Calculations on Sc3GaAl4N8 [Cm] (+1% biaxial strain in the (010) plane) with r2SCAN yield a volume of 12.1 Å³/atom.

With r2SCAN, we obtain for thallium tin iodide (Tl$_{2}$SnI$_{6}$) [Fm$\bar{3}$m, No. 225] a density of 5.736 g/cm³, a mean distance to the nearest neighbour of 3.124 Å, a lattice constant a of 11.43 Å and a mean distance from the I site to its first shell of neighbours of 2.862 Å.

Calculations on radium molybdenum fluoride (RaMoF$_{6}$) [R$\bar{3}$m, No. 166] with r2SCAN yield a lattice constant a of 7.641 Å, a lattice constant c of 7.463 Å, a density of 5.755 g/cm³, a mean distance to the nearest neighbour of 2.074 Å, a shortest distance from F to its first shell of neighbours of 1.964 Å and a longest distance from F to its first shell of neighbours of 1.964 Å.

With r²SCAN-L, we obtain for WVTe4 [Cm] (remark: doubtful: it includes the strain energy of another functional's geometry) an energy of formation of -0.21 eV/atom.

With r2SCAN, we obtain for FePt$_{3}$Pd$_{3}$ intermetallic [Cm, No. 8] a net moment of 0.73 μB/atom.

Calculations on rubidium thallium iodide (RbTl$_{3}$I$_{4}$) [Cmmm, No. 65] with WC yield a volume of 42.4 Å³/atom.

With HSE03, we obtain for Hf$_{3}$Zr$_{2}$MnGaSb$_{2}$ [Amm2, No. 38] (spin-polarized, FM) a volume of 21.5 Å³/atom.

Calculations on Hf$_{2}$GeSiO$_{8}$ [I$\bar{4}$, No. 82] ((001) in-plane biaxial strain of +1.5%) with LDA yield a calculated smallest direct gap of 4.338 eV.

Calculations on CaAu$_{2}$GeS$_{2}$Se$_{2}$ [P2$_{1}$2$_{1}$2, No. 18] with HSE06 yield a calculated band gap of 2.05 eV.

Calculations on Mg$_{4}$Pd$_{2}$GaAl intermetallic [P$\bar{6}$, No. 174] with PET-MAD-S 1.6 (machine-learned potential) yield a volume of 17.9 Å³/atom.

Calculations on YFeGa intermetallic [P4/nmm, No. 129] ((110) in-plane biaxial strain of -2%) with r2SCAN yield a reflectance at 589 nm of 50.44 %, a refractive index at 589 nm of 2.724, an extinction coefficient at 589 nm of 2.849, a refractive index at 193 nm of 1.613 and an extinction coefficient at 193 nm of 1.964.

Calculations on Mn2Fe5Pd [P4mm] with PBEsol+DMFT yield a largest lasting moment of a d shell in the paramagnet of 3.298 μB and a largest instantaneous moment of a d shell of 3.519 μB.

With HSE06, we obtain for Ni2CuSn [P4/mmm] a density of states within about 0.2 eV of the Fermi level of 0.309 states/eV per atom and a mean Fermi velocity of 8.395 10⁵ m/s.

With HSE03, we obtain for MgIrLi$_{2}$ intermetallic [P4/mmm, No. 123] a calculated band gap of 0.00 eV.

Calculations on In2SSeTe [Pm, #6] with r²SCAN+D3(BJ) yield a volume of 28.7 Å³/atom.

Calculations on C2H6N10O2 [P-1] (+1% biaxial strain in the (001) plane) with LDA yield a calculated band gap of 3.40 eV.

With HSE06, we obtain for Ni$_{8}$As$_{2}$P [C2/m, No. 12] ((001) in-plane biaxial strain of -1.6%) a density of states within about 0.4 eV of the Fermi level of 0.313 states/eV per atom.

Calculations on Sr2CaCoS6 [P21/c] (on the lattice of Sr2CaIrS6) with PET-OMat-S (machine-learned potential) yield a bulk modulus of 44 GPa.

Calculations on manganese cobalt germanide (MnCoGe) [P6$_{3}$/mmc, No. 194] (-0.75% axial strain in the [11$\bar{2}$0] direction) with PBEsol+DMFT yield a largest lasting moment of a d shell in the paramagnet of 2.730 μB and a largest instantaneous moment of a d shell of 3.080 μB.

With HSE06, we obtain for mercury zinc sulfide (Hg$_{2}$ZnS$_{3}$) [P$\bar{3}$m1, No. 164] a density of states within about 0.2 eV of the Fermi level of 0.229 states/eV per atom.

Calculations on niobium molybdenum oxide (Nb$_{2}$MoO$_{8}$) [Cmm2, No. 35] (-2.4% axial strain in the [010] direction) with HSE06 yield a volume of 13.7 Å³/atom.

With r2SCAN, we obtain for D019 V$_{3}$Sn ((0001) biaxial strain, ε$_{∥}$ = -1.5%, ε$_{⊥}$ = 0) a calculated band gap of 0.00 eV. Measurements on unstrained V3Sn (Pm-3n) find a band gap of 0 eV (a metal, no gap).

Calculations on chromium iron cobalt nitride (Cr$_{2}$FeCo$_{9}$N$_{3}$) [P$\bar{3}$m1, No. 164] with r2SCAN yield an energy of formation of 0.00 eV/atom.

Calculations on TaNbO5 [P4/nmm] with MACE-MPA-0 (machine-learned potential) yield an energy of formation of -2.85 eV/atom.